DFT results

| compound | space group | system | theory | remark | result | experiment |
|---|---|---|---|---|---|---|
| AlB2-type MgB2 | - | - | PBE+D3 | without LO-TO splitting | maximum zone-center phonon frequency (no LO-TO splitting) 700 1/cm | - |
| C15 TaV2 | - | - | PBEsol, at 300 K with vibrations, on the crystal relaxed again in that | - | volume 14.7 A^3/atom | volume = 15.29 Å³/atom (diffraction) |
| CeN | Fm-3m | - | HSE06+D3 | - | spin magnetic moment of Ce 0.89 Bohr magnetons | - |
| perovskite NaMnF3 | - | - | vdW-DF3-opt2 | - | E_f -2.62 eV atom⁻¹ | - |
| Sc5Si3 | No. 193 | - | r2SCAN0 | - | volume 19.5 A^3/atom | - |
| AuTeI | No. 14 | on the r2SCAN+rVV10 structure | G0W0@r2SCAN | - | computed min. direct gap 1.58 eV | optical gap = 0.9 eV (approximate value, spectral reflectance) |
| AuCu3-type LuPd3 | - | - | BEEF-vdW | - | E_f -0.88 eV atom⁻¹ | - |
| CaFeSi2O6 | C2/c | - | PBE+D3 | - | optical dielectric constant 15.0 | - |